With r2SCAN, we obtain for PbTiNAs (space group P3m1, #156) an electronic DOS in a window of about ±0.2 eV centered on the Fermi energy of 0.416 states/eV per atom and an avg. Fermi velocity vF of 7.577 10⁵ m/s.

With PBEsol, we obtain for CoNi3Ge2Si2 (space group Pm, #6) (+2.25% biaxial strain in the (001) plane, other dimensions held) an electronic DOS in a window of about ±0.2 eV centered on the Fermi energy of 0.307 states/eV per atom, a strain-induced change in total energy of 15.00 meV/atom and an average in-plane normal stress (+ tensile, − compressive) of 8.218 GPa.

With PBEsol, we obtain for LaPd5 (space group P6/mmm) (-1.5% biaxial strain in the (0001) plane) an electronic DOS in a window of about ±0.2 eV centered on the Fermi energy of 0.783 states/eV per atom.

With PBE+D3(BJ), we obtain for argentic fluoride (space group P4_2/mnm, #136) an electronic DOS in a window of about ±0.2 eV centered on the Fermi energy of 0.607 states/eV per atom and a total-energy difference E − E_Pbca of 18.90 meV/atom.

Calculations on Ag2PdH2 (space group I4/mmm, #139) with PBEsol yield an electronic DOS in a window of about ±0.2 eV centered on the Fermi energy of 0.182 states/eV per atom, a direction-averaged Drude plasma frequency of 5.096 eV, an intraband plasma frequency ωp (E ∥ ab) of 5.556 eV, a Drude ħω_p (c-axis component) of 4.023 eV, a ⟨ρλ⟩ (orientational average) of 15.30 10⁻¹⁶ Ω m² and a ρ0λ within the basal plane of 12.06 10⁻¹⁶ Ω m².

With PBE, we obtain for Ti4AlSiC2 (space group Pm) (at 20 GPa) an electronic DOS in a window of about ±0.2 eV centered on the Fermi energy of 0.384 states/eV per atom.

Calculations on TaNbB2 (space group Amm2, #38) (+1.5% shear strain between [001] and [100]) with PBE yield an electronic DOS in a window of about ±0.2 eV centered on the Fermi energy of 0.220 states/eV per atom and an avg. Fermi velocity vF of 6.083 10⁵ m/s.

Calculations on ZrSnTe4 (space group P-4m2) with PBEsol yield an electronic DOS in a window of about ±0.2 eV centered on the Fermi energy of 0.564 states/eV per atom.

With PBEsol, we obtain for Ti2VTa2C5 (space group R-3m, #166) an electronic DOS in a window of about ±0.2 eV centered on the Fermi energy of 0.337 states/eV per atom, a Hill shear modulus of 218.6 GPa, a polycrystalline Young's modulus (Hill) of 529.5 GPa, a C11 of 593.0 GPa, a C12 of 150.7 GPa and a C13 of 176.9 GPa.

Calculations on Pb2HfNbO6 (space group P4/mmm, #123) with AM05+U yield an electronic DOS in a window of about ±0.2 eV centered on the Fermi energy of 0.355 states/eV per atom.

With r2SCAN, we obtain for Ag3Cu3Sn2 (space group Pmm2) an electronic DOS in a window of about ±0.2 eV centered on the Fermi energy of 0.251 states/eV per atom.

With PBEsol, we obtain for VMgAs (space group Fmm2, #42) an electronic DOS in a window of about ±0.2 eV centered on the Fermi energy of 0.985 states/eV per atom, a spin polarization near EF of 17.40 % and a largest local magnetic moment (spin contribution) of 0.916 μ_B.

With PBEsol, we obtain for CrBiMoSb3 (space group Pm, #6) (+2.4% uniaxial strain along [100]) an electronic DOS in a window of about ±0.2 eV centered on the Fermi energy of 0.818 states/eV per atom, a spin polarization near EF of -15.82 %, a largest local magnetic moment (spin contribution) of 2.996 μ_B, a strain-induced change in total energy of 3.658 meV/atom and a uniaxial stress (+ tensile, − compressive) of 2.263 GPa.

With r2SCAN, we obtain for Ir2Au2Ga3Sn3 (space group Pm, #6) an electronic DOS in a window of about ±0.2 eV centered on the Fermi energy of 0.258 states/eV per atom.

With rSCAN, we obtain for CuAl3 (space group Pm-3m, #221) an electronic DOS in a window of about ±0.2 eV centered on the Fermi energy of 0.335 states/eV per atom.

With PBE, we obtain for fcc iridium (space group Fm-3m, #225) (-0.75% biaxial strain in the (111) plane) an electronic DOS in a window of about ±0.2 eV centered on the Fermi energy of 0.931 states/eV per atom, an avg. Fermi velocity vF of 7.818 10⁵ m/s, a strain-induced change in total energy of 4.082 meV/atom and an average in-plane normal stress (+ tensile, − compressive) of -6.079 GPa.

Calculations on PdPt3Ge4 (space group Pm, #6) (+2.25% biaxial strain in the (010) plane, other dimensions held) with PBE yield an electronic DOS in a window of about ±0.2 eV centered on the Fermi energy of 0.290 states/eV per atom, a strain-induced change in total energy of 14.56 meV/atom and an average in-plane normal stress (+ tensile, − compressive) of 6.013 GPa.

Calculations on Heusler Ni2MgSn with PBEsol yield an electronic DOS in a window of about ±0.2 eV centered on the Fermi energy of 0.490 states/eV per atom and an avg. Fermi velocity vF of 6.584 10⁵ m/s.

Calculations on ReSSe (space group P6_3mc, #186) (at 2 GPa) with PBE+D3(BJ) (remark: doubtful: the k-mesh, or the interpolation on it, may be too coarse) yield an electronic DOS in a window of about ±0.2 eV centered on the Fermi energy of 0.698 states/eV per atom.

Calculations on Hf3Zr2N5 (space group Immm, #71) with PBE yield an electronic DOS in a window of about ±0.2 eV centered on the Fermi energy of 0.307 states/eV per atom.

Calculations on alpha-tungsten diphosphide (+1.6% uniaxial strain along [010]) with rev-vdW-DF2 yield an electronic DOS in a window of about ±0.2 eV centered on the Fermi energy of 0.327 states/eV per atom, a strain-induced change in total energy of 3.145 meV/atom and a uniaxial stress (+ tensile, − compressive) of 4.030 GPa.

Calculations on PtCdSeTe (space group P4/mmm, #123) with optB88-vdW yield an electronic DOS in a window of about ±0.2 eV centered on the Fermi energy of 0.396 states/eV per atom and an avg. Fermi velocity vF of 8.775 10⁵ m/s.

With PBE+D3(BJ), we obtain for TaMoP2Cl2 (space group P-6m2, #187) (at 4 GPa) an electronic DOS in a window of about ±0.2 eV centered on the Fermi energy of 0.628 states/eV per atom.

Calculations on FeNi (space group Pm-3m, #221) with PBEsol yield an electronic DOS in a window of about ±0.2 eV centered on the Fermi energy of 1.565 states/eV per atom, a spin polarization near EF of -82.53 %, a largest local magnetic moment (spin contribution) of 2.683 μ_B and a total energy with respect to the CuPt structure type of 96.36 meV/atom. Experimentally, FeNi (alloy, Fm-3m) has an ordered moment of 2.6 μB (for Fe, neutron diffuse scattering).

Calculations on Hf2TaTiN4 (space group Cmmm, #65) with r2SCAN yield an electronic DOS in a window of about ±0.2 eV centered on the Fermi energy of 0.382 states/eV per atom.

Calculations on rock salt hafnium(III) nitride (+1.2% biaxial strain in the (111) plane) with PBEsol yield an electronic DOS in a window of about ±0.2 eV centered on the Fermi energy of 0.303 states/eV per atom, an avg. Fermi velocity vF of 10.80 10⁵ m/s and an average in-plane normal stress (+ tensile, − compressive) of 5.264 GPa.

Calculations on TiP-type zirconium monoarsenide with PBE yield an electronic DOS in a window of about ±0.2 eV centered on the Fermi energy of 0.310 states/eV per atom.

Calculations on Rb2WCl3I3 (space group R3m) with PBE yield an electronic DOS in a window of about ±0.2 eV centered on the Fermi energy of 1.153 states/eV per atom.

With PBE, we obtain for copper antimony ditelluride (space group R-3m, #166) an electronic DOS in a window of about ±0.2 eV centered on the Fermi energy of 0.342 states/eV per atom and an avg. Fermi velocity vF of 8.650 10⁵ m/s.

Calculations on La2RuAlO6 (space group R-3, #148) (-1.5% uniaxial strain along [0001]) with LDA (VWN) yield an electronic DOS in a window of about ±0.2 eV centered on the Fermi energy of 0.473 states/eV per atom, a spin polarization near EF of -76.76 % and a largest local magnetic moment (spin contribution) of 0.599 μ_B.

Calculations on a free-standing 2D crystal of TiReS4 with PBEsol+SOC yield an electronic DOS in a window of about ±0.2 eV centered on the Fermi energy of 0.318 states/eV per atom.

With PBE, we obtain for CuAuSn (space group I4/mmm, #139) (-4.5% biaxial strain in the (110) plane, other dimensions held) an electronic DOS in a window of about ±0.2 eV centered on the Fermi energy of 0.278 states/eV per atom, a strain-induced change in total energy of 61.97 meV/atom and an average in-plane normal stress (+ tensile, − compressive) of -13.34 GPa.